Computed values

LiPtH in P4/mmm / HSE06 / theoretical band gap 0.00 eV
tetragonal CaMgIn in No. 129 / HSE06 / theoretical band gap 0.00 eV
tetragonal Sc<sub>2</sub>NiIn in No. 123 / HSE06 / theoretical band gap 0.00 eV
rock-salt MgO, uniaxially strained by +2% along [001] / GW (G0W0@HSE06) / theoretical band gap 8.01 eV [observed: unstrained MgO (Fm-3m): band gap = 7.77 eV]
trigonal Cu<sub>2</sub>AuSn<sub>2</sub> in No. 156, at 3 GPa / HSE06 / theoretical band gap 0.00 eV
Ta2GaC in R-3m / LAK / theoretical band gap 0.00 eV
CdHgC4N4Se3S in P1 / HSE06 / theoretical band gap 3.31 eV
orthorhombic MgPb<sub>2</sub>SSe<sub>2</sub> in No. 36 / WC / theoretical band gap 1.13 eV
hexagonal Zr<sub>3</sub>CuAl<sub>3</sub>Sn<sub>2</sub> in No. 189 / OFR2 / theoretical band gap 0.00 eV
hexagonal PdGaO<sub>2</sub> in No. 194 / HSE06 / theoretical band gap 0.00 eV
orthorhombic CaMgAgAuGa in No. 20 / HSE06 / theoretical band gap 0.00 eV
orthorhombic HfNbSi in No. 46 / BEEF-vdW / theoretical band gap 0.00 eV
orthorhombic ordered Ga<sub>0.5</sub>Al<sub>0.5</sub>N in No. 59, at 4 GPa / LDA / theoretical band gap 2.15 eV
PdAu2Ga in Fmmm / HISS / theoretical band gap 0.00 eV
Cu3MoAs2 in P-4m2 / HSE06 / theoretical band gap 0.00 eV
tetragonal Sr<sub>2</sub>Ca<sub>2</sub>P<sub>2</sub>S in No. 139 / DD-RSH-CAM / theoretical band gap 1.73 eV
tetragonal Ti<sub>2</sub>NiPtGe<sub>2</sub> in No. 115 / MS0 / theoretical band gap 0.37 eV
tetragonal AgGaGeO<sub>4</sub> in No. 82, in the AgAlGeO<sub>4</sub> lattice / HISS / theoretical band gap 3.80 eV
monoclinic LaYMo<sub>2</sub>N<sub>6</sub> in No. 6, uniaxially strained by -2.4% along [001] / HSE06 / theoretical band gap 2.28 eV
rhombohedral Hf<sub>3</sub>Ta<sub>3</sub>Sn<sub>2</sub> in No. 155 / mBEEF / theoretical band gap 0.00 eV
monoclinic Sn<sub>3</sub>Ge<sub>3</sub>S<sub>3</sub>TeSe<sub>2</sub> in No. 8 / r2SCAN / theoretical band gap 0.44 eV
SnSi5 in Imm2 / LDA / theoretical band gap 0.24 eV
hexagonal Al<sub>4</sub>SiC<sub>4</sub> in No. 186 / MS2 / theoretical band gap 1.31 eV [observed: band gap = 2.5 eV (hexagonal wurtzite-type Al4SiC4, phase modulated spectroscopic ellipsometry)]
tetragonal BeMg<sub>3</sub>Se<sub>4</sub> in No. 121 / evGW0@r2SCAN / theoretical band gap 4.60 eV
Ta3Nb in Cmcm / WC / theoretical band gap 0.00 eV
monoclinic ordered Mg<sub>0.5</sub>Cd<sub>0.5</sub>Te<sub>0.25</sub>S<sub>0.75</sub> in No. 8 / r2SCAN0 / theoretical band gap 2.81 eV
orthorhombic Ti<sub>3</sub>MoIr<sub>2</sub> in No. 65, -1% isotropic strain within the (001) plane / OFR2 / theoretical band gap 0.00 eV
orthorhombic ordered VGe<sub>0.5</sub>Si<sub>1.5</sub> in No. 38 / LDA / theoretical band gap 0.00 eV
β-Ga<sub>2</sub>Se<sub>3</sub>, +3% isotropic strain within the (010) plane / HSE06 / theoretical band gap 1.96 eV [observed: unstrained Ga2Se3 (β, Cc): band gap = 1.98 eV (300 K, electrical)]
cubic Fr<sub>3</sub>CsAt<sub>4</sub> in No. 229 / r2SCAN+D3(BJ)-ATM / theoretical band gap 3.31 eV
Cr4N in Cmmm, at 2.5 GPa / HSE06 / theoretical band gap 0.00 eV
cubic perovskite BaNbO3 in Pm-3m / HSEsol / theoretical band gap 0.00 eV